Within PET-OMAD-S (machine-learned potential), AlScIn2N4 [Cm] is found to have a B_0 of 196 GPa.
Within PBEsol, Ca2Zn3Se3TeS [Cm] is found to have a B_0 of 44 GPa.
Fe3GaIn2Ir3Ti3 [Imm2, #44] was studied in PBEsol, where its B_0 equals 219 GPa.
Within PET-OMat-S (machine-learned potential), TiRuFeGe (titanium ruthenium iron germanide) [F-43m, #216] is found to have a B_0 of 216 GPa.
Within PET-OMat-S (machine-learned potential), SrCrF6 (strontium chromium fluoride) [P312, #149] is found to have a B_0 of 32 GPa.
CaSSeSn [Pmm2, #25] was studied in PBEsol, where its B_0 equals 50 GPa.
Within PBEsol, SeTe5Zn6 [Cm, #8] is found to have a B_0 of 52 GPa.
Ta5MoSi2 (tantalum molybdenum silicide) [P-4m2, #115] was studied in PBEsol, where its B_0 equals 221 GPa.
half-Heusler yttrium platinum antimonide was studied in PBEsol, where its B_0 equals 111 GPa.
Ca2BaTe3 (calcium barium telluride) [P-3m1, #164] was studied in PBEsol, where its B_0 equals 37 GPa.
KAuSe (potassium gold selenide) [Cmcm, #63] was studied in PBEsol, where its B_0 equals 15 GPa.
Within PET-OMAD-S (machine-learned potential), SeTeZn2 [R-3m, #166] is found to have a B_0 of 68 GPa.
Within PBEsol, the Nb-W-Zn compound Nb6WZn [I4/mmm, #139] is found to have a B_0 of 189 GPa.
AlSc2Ga2N5 (aluminum scandium gallium nitride) [R-3m, #166] was studied in PET-OMAD-S (machine-learned potential), where its B_0 equals 219 GPa.
Within PBEsol, Mg3Pd6AgAu2 [C2/m] is found to have a B_0 of 143 GPa.
NbMo2Rh [Ama2] was studied in PBEsol, where its B_0 equals 258 GPa.
Br2IK [P6_3/mmc, #194] was studied in HISS, where its B_0 equals 8 GPa.
Bi2Li2O2SSe [P4mm, #99] was studied in rVV10, where its B_0 equals 65 GPa.
LaYMo2N6 [Amm2] was studied in PBEsol, where its B_0 equals 143 GPa.
Within PET-OMAD-S+D3(BJ) (machine-learned potential), C8PbSi7 [P-4m2, #115] is found to have a B_0 of 201 GPa.
Within r2SCAN+rVV10, MgCdZn2O4 (magnesium cadmium zinc oxide) [Pmm2, #25] is found to have a B_0 of 134 GPa.
zinc-blende magnesium selenide (1 GPa) was studied in PBEsol, where its B_0 equals 52 GPa. In experiments on MgSe (Fm-3m), the bulk modulus is 62.8 GPa (powder, energy-dispersive X-ray diffraction under pressure).
Within MACE-MPA-0+D3(BJ) (machine-learned potential), CsBaGaCl6 (cesium barium gallium chloride) [P312, #149] is found to have a B_0 of 13 GPa.
Within PBEsol, KLiSe (potassium lithium selenide) [P-6m2, #187] is found to have a B_0 of 25 GPa.
Within PET-OMAD-S (machine-learned potential), Hg4SSe3 [P3m1, #156] is found to have a B_0 of 51 GPa.
Within PBEsol, the Pd-Al-In compound Pd2AlIn3 [Pn-3m, #224] is found to have a B_0 of 97 GPa.
Within r²SCAN, BaSr2As2 [P-3m1] is found to have a B_0 of 32 GPa.
AgLiHgSiTe4 [I-4] was studied in PBEsol, where its B_0 equals 37 GPa.
Within PBEsol, Ga4Se2Te3S [P1] is found to have a B_0 of 29 GPa.
YSi2TaO8 [I-4m2] was studied in PBEsol, where its B_0 equals 215 GPa.
Within PBEsol, Mg2ZnIn2Se6 (magnesium zinc indium selenide) [P1, #1] is found to have a B_0 of 34 GPa.
Within PBEsol, PbLa2TiO6 (lead lanthanum titanium oxide) [R-3, #148] is found to have a B_0 of 103 GPa.